DFT results

crystal, space group, system, theory, result, experiment
SrTiO3, P4/mmm, under +1.5% of biaxial strain in the (001) plane, GGA-PBEsol, lattice constant a 3.954 Å; lattice constant c 3.856 Å, -
In, -, "(001) film, about 11 Å thick", GGA-PBEsol, lattice constant a 3.360 Å; mean distance to the nearest neighbour 3.293 Å; height between the outermost atoms 9.176 Å, -
Cd₂BaP₂, P3̄m1, -, GGA-PBEsol, lattice constant a 4.376 Å; lattice constant c 7.481 Å, "a = 4.402 Å (powder, Guinier X-ray diffraction)"
ZrTiS3Se, P3m1, "Bi substituting for Se, 1 in 4", r2SCAN+D3(BJ), lattice constant a 3.544 Å; lattice constant c 11.94 Å; mean distance from the doped site to its 3 nearest neighbours 3.083 Å; change in volume per atom 0.535 %, -
MgPb₂SeTe₂, P3m1, -, GGA-PBEsol, lattice constant a 4.330 Å; lattice constant c 10.74 Å, -
ordered Al₀.₂₅In₀.₇₅As, P4̄3m, "titanium replacing indium, 1 of 12 replaced", GGA-PBEsol, lattice constant a 5.967 Å; mean distance from the doped site to its 4 nearest neighbours 2.505 Å; change in volume per atom -0.734 %, -
TaBiS₄, P6̄m2, "germanium replacing bismuth, 1 of 4 replaced", PBE+D3(BJ), lattice constant a 3.437 Å; lattice constant c 12.17 Å; mean distance from the doped site to its 6 nearest neighbours 2.448 Å; change in volume per atom -2.370 %, -
diantimony pentoxide, Cmcm, "nitrogen replacing oxygen (site 3 of 3), 1 of 30 replaced", PBE+D3(BJ), lattice constant a 4.003 Å; lattice constant b 10.16 Å; lattice constant c 9.749 Å; mean distance from the doped site to its 3 nearest neighbours 2.107 Å; change in volume per atom 0.418 %, -
lead(II) telluride, Fm3̄m, -, LDA, lattice constant a 6.380 Å; density 8.562 g/cm³; mean distance to the nearest neighbour 3.190 Å; shortest distance between two atoms 3.190 Å, "a = 6.461 Å (single crystal, undoped), density = 8242 kg/m³ (cubic, 300 K)"
WSeTe, P-6m2, "P substituting for Se, 1 in 8", rev-vdW-DF2, lattice constant a 3.420 Å; lattice constant c 13.39 Å; mean distance from the doped site to its 3 nearest neighbours 2.440 Å; change in volume per atom -1.327 %, -
ordered Ta₀.₅Nb₀.₅C, P6̄m2, "antimony replacing niobium, 1 of 8 replaced", r²SCAN, lattice constant a 3.699 Å; lattice constant c 4.470 Å; mean distance from the doped site to its 5 nearest neighbours 2.187 Å; change in volume per atom 1.103 %, -
HgCsSb, P6₃/mmc, "germanium replacing antimony, 1 of 8 replaced", GGA-PBEsol, lattice constant a 4.813 Å; lattice constant c 11.59 Å; mean distance from the doped site to its 3 nearest neighbours 2.620 Å; change in volume per atom -1.179 %, -
AlB2-type magnesium diboride, P6/mmm, "gallium replacing magnesium, 1 of 8 replaced", GGA-PBE, lattice constant a 3.074 Å; lattice constant c 3.493 Å; mean distance from the doped site to its 12 nearest neighbours 2.487 Å; change in volume per atom -0.673 %, -
Fe4CoPt5, P4/mmm, -, GGA-PBEsol, lattice constant a 2.676 Å; lattice constant c 18.62 Å; density 15.66 g/cm³; mean distance to the nearest neighbour 2.650 Å; shortest distance between two atoms 2.631 Å, -
triniobium octabromide, R3̄m, -, PBE+D3(BJ), lattice constant a 7.054 Å; lattice constant c 38.53 Å; density 5.508 g/cm³; mean distance to the nearest neighbour 2.619 Å; mean spacing of the layers 6.421 Å, "a = 7.08, c = 38.975 Å (diffraction), density = 5.404 g/cm³ (β, X-ray density)"
HfSSe, -, sheet, r²SCAN, lattice constant a 3.701 Å; lattice constant b 6.406 Å; mean distance to the nearest neighbour 2.583 Å; height between the outermost atoms 3.187 Å; mean distance from Se to its 3 nearest neighbours 2.665 Å, -